First-principles data

Crystal	Space group	System	measured	Method	Result
CaLaPbSn5	Pmm2	(1+1) SL	-	PET-OMat-S (machine-learned potential)	mean atomic volume 28.1 Å³ per atom
CsCl-type CsI	-	-	-	AM05	harmonic mean of the directional hole effective masses 1.003 m0
Zr2Ta2C2PN	P4/mmm	2 + 2 superlattice	-	LAK	electronic density of states near the Fermi level (within about 0.4 eV) 0.320 states/eV per atom
tetragonal BaTiO3	P4mm	-	band gap 3.1 eV (single crystal)	TPSS	theoretical bandgap 1.87 eV
AlGaAs2	P3m1	(2+2) SL	-	MACE-MPA-0+D3(BJ) (machine-learned potential)	VRH shear modulus G 33.51 GPa; VRH-averaged elastic modulus E 88.57 GPa
Pb2SiGeC4	P3m1	(1+1) SL	-	DFT-PBE	mean atomic volume 14.9 Å³ per atom
InGaSSe	-	free-standing 2D crystal	-	PBE+D3(BJ)	heat of formation -0.48 eV atom⁻¹
In2GaAlAs2P2	Pmm2	(3+3) SL	-	DFT (LDA)	ρ 4.762 g/cm3; mean NN distance 2.440 Å; cell length a 4.042 Å; unit cell dimension b 8.101 Å; lattice constant c 17.19 Å; average nearest-neighbor distance around As (CN = 4) 2.511 Å
AgAlTe2	I-42d	-	volume 29.31 Å³/atom (diffraction)	MACE-MPA-0 (machine-learned potential)	mean atomic volume 31.7 Å³ per atom
SnPbSeTe	P4/mmm	-	-	DFT-PBE	heat of formation -0.37 eV atom⁻¹
MgAu3	P63/mmc	-	MgAu3 (Cmcm): volume 16.92 Å³/atom (diffraction)	DFT-r2SCAN	mean atomic volume 17.3 Å³ per atom
MnP-type PtGe	Pnma	-	formation enthalpy -90.79 kJ/mol (direct synthesis calorimetry)	DFT-PBE	heat of formation -0.47 eV atom⁻¹